| Compound | Space group | Case | measured | Method | Remark | Result |
|---|---|---|---|---|---|---|
| Ca2AlTaO6 | P4/mmm | - | - | r2SCAN+D3(BJ) | doubtful | conduction-band effective mass 0.42 mₑ |
| TaMo₃S₇Te | Cm, #8 | -0.5% (100) biaxial strain | - | r2SCAN+D3(BJ) | - | DOS within ~0.4 eV of EF 0.238 states/eV per atom; E_strained − E_unstrained 0.879 meV atom⁻¹; direction-averaged in-plane stress σip (positive for tension) -1.283 GPa |
| Ag₂ZnV₂F₁₄ | C2/m, #12 | - | - | DFT (r2SCAN) | - | largest on-site spin moment 0.930 Bohr magnetons |
| NaVPO5 | C2/c | spins alternating (001) planes | - | DFT (r2SCAN) | - | largest on-site spin moment 0.987 Bohr magnetons; energy difference E − EFM (reference initialized as FM) 11.65 meV per V atom |
| K₆TaNbSe₁₆ | C2, #5 | +2% (001) biaxial strain | - | DFT-PBE | - | E_strained − E_unstrained 1.384 meV atom⁻¹; direction-averaged in-plane stress σip (positive for tension) 0.363 GPa |
| Hf₂Zr₂C₃N | R3̄m, #166 | - | - | MS2 | - | DOS within ~0.2 eV of EF 0.146 states/eV per atom |
| AlNbO₄ | Cmmm, #65 | uniaxial ε_[001] = +3%, ε⊥ = 0 | - | DFT-PBE | - | E_strained − E_unstrained 13.46 meV atom⁻¹; applied uniaxial stress (σ > 0 for tension) 13.52 GPa |
| ordered AlP₀.₇₅As₀.₂₅ | Amm2, #38 | - | - | PBE+SOC | doubtful: it includes the strain energy of another functional's geometry | formation energy -0.60 eV/atom |
| B1 MgSe | - | - | MgSe (zincblende, F-43m): band gap 4.0 eV | PBE0 | - | theoretical smallest direct gap 4.309 eV |
| zinc-blende CdSe | F-43m | - | band gap 1.67 eV (zincblende) | PBE+D3(BJ) | - | theoretical smallest direct gap 0.554 eV |
| RbNa₇Co₂O₆ | C2/m, #12 | - | - | DFT (r2SCAN) | - | total magnetic moment per atom 0.00 μB/atom |
| ZrTiO4 | P-4m2 | - | ZrTiO4 (orthorhombic, Pbcn): density 5.15 g/cm³ (theoretical density from unit cell) | DFT (LDA) | - | lattice parameter along the a axis 3.452 Å; length of lattice vector c 5.072 Å; crystal density 5.580 g/cm3; mean nearest-neighbour distance 1.974 Å |
| PbCdS₂ | P4/mmm, #123 | pressure: 6 GPa | - | DFT-PBE | - | lattice parameter along the a axis 3.962 Å; length of lattice vector c 5.596 Å; crystal density 7.253 g/cm3; mean nearest-neighbour distance 2.798 Å; minimum distance from Cd to its nearest neighbors 2.798 Å; first-shell Cd bond distance (max.) 2.802 Å |
| CuHgO₂ | P3m1, #156 | - | - | r2SCAN+D3(BJ) | - | DOS within ~0.2 eV of EF 0.775 states/eV per atom; Fermi velocity averaged over the Fermi surface 1.945 10⁵ m/s |
| TaVS2Se2 | P3m1 | - | - | PBE+D3(BJ) | - | total magnetic moment per atom 0.15 μB/atom |
| InCl | Cmcm, #63 | +1.2% [010] uniaxial strain | unstrained InCl (P213): volume 29.56 Å³/atom (diffraction) | PET-OMAD-S (machine-learned potential) | - | mean atomic volume 27.9 Å^3/atom |
| Ca₂FeNiO₅ | Ima2, #46 | - | - | PBE+U | - | lattice parameter along the a axis 14.85 Å; unit cell dimension b 5.666 Å; length of lattice vector c 5.315 Å |
| CoAgCu | P3m1, #156 | sheared by +1.5% between the [112̄0] and [0001] axes | - | PET-OMat-S (machine-learned potential) | - | E_strained − E_unstrained 0.356 meV atom⁻¹; shearing stress (τ) 0.551 GPa |
| Mg₃ZnS₂Se₂ | I4/mmm, #139 | +1.5% [100] uniaxial strain | - | HSE06@PBE | - | theoretical smallest direct gap 1.974 eV |
| GaAlAsSb | P3m1, #156 | - | - | DFT-PBEsol | - | formation energy -0.17 eV/atom |
| Ge3SiO8 | C2/m | -1.6% uniaxial strain along [001] | - | DFT (r2SCAN) | - | conduction-band effective mass 0.31 mₑ |
| BaAl2TiO6 | P4/mmm | on the lattice of BaAl2HfO6 | - | DFT (r2SCAN) | - | theoretical energy gap 0.59 eV |
| ScIn₄AlN₆ | Cm, #8 | +1% [100] uniaxial strain | - | DFT-PBE | - | lattice parameter along the a axis 12.91 Å; unit cell dimension b 3.476 Å; length of lattice vector c 8.227 Å; crystal density 5.727 g/cm3; mean nearest-neighbour distance 2.071 Å; minimum distance from Al to its nearest neighbors 1.928 Å |
| LaSe | Fm3̄m, #225 | fixed LaS cell | - | SevenNet-l3i5 (machine-learned potential) | - | VRH shear modulus G 34.00 GPa; E_Hill 92.54 GPa; elastic stiffness coefficient c11 268.4 GPa; elastic stiffness coefficient c12 31.91 GPa; elastic stiffness coefficient c44 9.49 GPa; ν (Hill average) 0.361 |